Simulation summary

PBEsol gives CoBi in P63/mmc (remark: without LO-TO splitting) a top zone-centre optical mode of 228 1/cm. HSE06 predicts that Hf2Sb in Fmmm has an average DOS within approximately ±0.4 eV of the Fermi level of 0.494 states/eV per atom. HSE06+D3(BJ) gives trigonal Nb₃SnS₈ in No. 164 (remark: doubtful: the cell and its end members may not have kept one structure) a SnS₂–NbS₂ mixing energy (P3̄m1 endmembers as reference) of 107.4 meV/atom. r2SCAN gives rhombohedral Ba₂CaZn₃O₃S₃ in No. 146 ((0001) in-plane biaxial strain of -1.5%) a static dielectric constant κ of 11.1. r2SCAN gives tetragonal LiY₂AuO₂Te₂ in No. 115 (+0.8% strain applied along the [100] axis) (remark: without LO-TO splitting) a top zone-centre optical mode of 469 1/cm. HSE06 gives tetragonal Sr₂BiCl₂ in No. 139 a cell volume per atom of 32.7 Å³/atom. r2SCAN+D3(BJ)-ATM gives SrMgPtGe2 in I-4m2 an average DOS within approximately ±0.2 eV of the Fermi level of 0.304 states/eV per atom. revM06 predicts that tetragonal Sr₃ZnN₂O in No. 123 has a calculated energy gap of 3.21 eV. r2SCAN predicts that triclinic LuO₂ in No. 2 (cell parameters taken from YO₂) has a mean NN distance of 2.026 Å and a mean distance between the Lu site and its first-shell neighbors of 2.320 Å. HSEsol+SOC gives monoclinic SrCaZnTeO₆ in No. 8 a conduction-band effective mass of 0.39 mₑ. vdW-DF3-opt1 gives orthorhombic AgSn in No. 51 (cell parameters taken from AgAl) a calculated energy gap of 0.00 eV. rVV10 predicts that tetragonal InAlP₂ in No. 122 ((001) in-plane biaxial strain of -1.5%) has an elastic strain energy of 3.508 meV/atom and a direction-averaged in-plane stress σip (positive for tension) of -1.617 GPa. rVV10 predicts that trigonal Pd₂In₃ in No. 164 has an average DOS within approximately ±0.2 eV of the Fermi level of 0.338 states/eV per atom. PET-OMat-S+D3(BJ) (machine-learned potential) predicts that MgCd2SeSTe in Cm (+2% biaxial strain in the (001) plane) (remark: without LO-TO splitting) has a top zone-centre optical mode of 330 1/cm. r2SCAN predicts that rhombohedral manganese (Mn) in No. 166 ((0001) in-plane biaxial strain of +2%) has a cell volume per atom of 10.7 Å³/atom. In experiments on unstrained Mn (I-43m), the volume is 12.21 Å³/atom (298 K, diffraction). PET-OMAD-S (machine-learned potential) predicts that monoclinic Ag₂Al₂Se₃Te in No. 5 has a formation enthalpy of -0.49 eV/atom. MACE-MPA-0 (machine-learned potential) gives monoclinic Zn₇Se₂Te₅ in No. 12 (remark: without LO-TO splitting) a top zone-centre optical mode of 211 1/cm. PBEsol gives orthorhombic Ga₂AlNP₂ in No. 44 a lowest optical phonon frequency at Γ (imaginary shown as negative) of 88.56 1/cm, a directionally averaged lattice thermal conductivity κL at 300 K of 28.04 W m-1 K-1 and a κl,avg (300 K, no isotope scattering) of 28.68 W m-1 K-1. MACE-MPA-0 (machine-learned potential) predicts that Y2AgC in R-3m has a formation enthalpy of -0.30 eV/atom. rev-vdW-DF2 predicts that orthorhombic CuNCO in No. 63 has a calculated energy gap of 1.67 eV. r2SCAN gives hexagonal CdPbSSe in No. 187 (remark: without LO-TO splitting) a top zone-centre optical mode of 238 1/cm. AM05 gives cubic TaIrSi in No. 216 a conduction-band effective mass of 0.24 mₑ. MS1 gives Pt2CuIn in P4/mmm a cell volume per atom of 15.1 Å³/atom. r2SCAN predicts that hexagonal Nb₄ZnSnC₂ in No. 187 has a bulk resistivity at room temperature of 47.7 μΩ-cm. r2SCAN gives rhombohedral BaSrHf₂O₆ in No. 146 (+1.5% [0001]/[112̄0] shear strain) a lowest optical phonon frequency at Γ (imaginary shown as negative) of 103.2 1/cm, an average electronic part of the relative permittivity of 3.733 and a mean long-wavelength refractive index of 1.932. LDA gives tetragonal BeMgSi₂P₄ in No. 82 (remark: doubtful: it includes the strain energy of another functional's geometry) a formation enthalpy of -0.36 eV/atom. LDA gives CdGa2O4 in P-42m a cell volume per atom of 13.6 Å³/atom. PBEsol predicts that MAX-phase Ti₂CGe ((101̄0) in-plane biaxial strain of +0.5%) has a λep of 0.313 and an electron MFP at 300 K of 8.586 nm. MACE-MPA-0 (machine-learned potential) gives tetragonal Pt₃Cu in No. 139 (remark: without LO-TO splitting) a top zone-centre optical mode of 179 1/cm. PBEsol predicts that Fe3Ge in Pm-3m (-0.8% biaxial strain in the (001) plane) (remark: without LO-TO splitting) has a top zone-centre optical mode of 290 1/cm. PBEsol predicts that trigonal Mg₃CdZn₂O₆ in No. 156 (remark: doubtful) has an average electronic part of the relative permittivity of 4.475, a directionally averaged lattice thermal conductivity κL at 300 K of 15.12 W m-1 K-1, a 300 K lattice thermal conductivity (LTC) transverse to the c axis of 20.82 W m-1 K-1, a κl,avg (300 K, no isotope scattering) of 16.13 W m-1 K-1 and a mean long-wavelength refractive index of 2.115. PET-OMat-S (machine-learned potential) gives YCoAl2 in Cmcm a formation enthalpy of -0.54 eV/atom.